## rock salt BaO, at p = 1 GPa
revTPSS results
remark: without LO-TO splitting
top zone-centre optical mode: 115 cm-1
experimental value: BaO (Fm-3m) at ambient pressure: highest zone-centre phonon 146 cm⁻¹ (infrared TO mode)

## zinc blende CdSe [F-43m, No. 216], under uniaxial strain of +1.5% in the [001] direction
bond-order (force field) results
remark: without LO-TO splitting
top zone-centre optical mode: 227 cm-1
experimental value: unstrained CdSe (zincblende, F-43m): zone-centre TO phonon 169 cm⁻¹ (300 K)

## titanium oxide (TiO2) [P6_222, No. 180]
PBE results
remark: without LO-TO splitting
top zone-centre optical mode: 953 cm-1
experimental value: TiO2 (P42/mnm): highest zone-centre phonon 828 cm⁻¹ (300 K, polarised Raman)

## titanium telluride (TiTe2), 2D sheet
SevenNet-0 (machine-learned potential) results
remark: without LO-TO splitting
top zone-centre optical mode: 195 cm-1